First-principles data

CsCl-type AgLa [#221]; GGA-PBEsol; atomic volume 26.4 Å^3/atom; vs experimental value: volume = 26.58 Å³/atom (diffraction)
2H-copper(I) gallium oxide [#194]; r²SCANh; theoretical direct band gap 3.260 eV; vs experimental value: CuGaO2 (Pna21): band gap = 1.47 eV (powder, diffuse reflectance absorption edge)
Mg6ZnO7 [#166], ε_biax = -0.75% in the (10-10) plane; GGA-PBEsol; out-of-plane strain ε⊥ for the (10-10) orientation 0.385 %
Rb2TeI6 [Fm-3m], on the lattice of Cs2TeI6; HSE06@PBE; theoretical direct band gap 2.257 eV
HfZrN2 [#59]; PET-MAD-S 1.6 (machine-learned potential); atomic volume 11.8 Å^3/atom
CaMgCl4 [C2/m], -1% uniaxial strain along [010]; PBE+D3(BJ) (remark: without LO-TO splitting); ω_max(Γ) 315 1/cm
TiWAgCu2 [#107]; DFT-LDA (remark: doubtful: it includes the strain energy of another functional's geometry); ΔEf 0.21 eV per atom
ScAgI4 [#10]; DFT-LDA; directionally averaged hole effective mass (harmonic mean) 0.526 m0; modulus of rigidity (Hill average) 9.01 GPa; Young's modulus (Voigt–Reuss–Hill average) 23.34 GPa; ν (Hill average) 0.295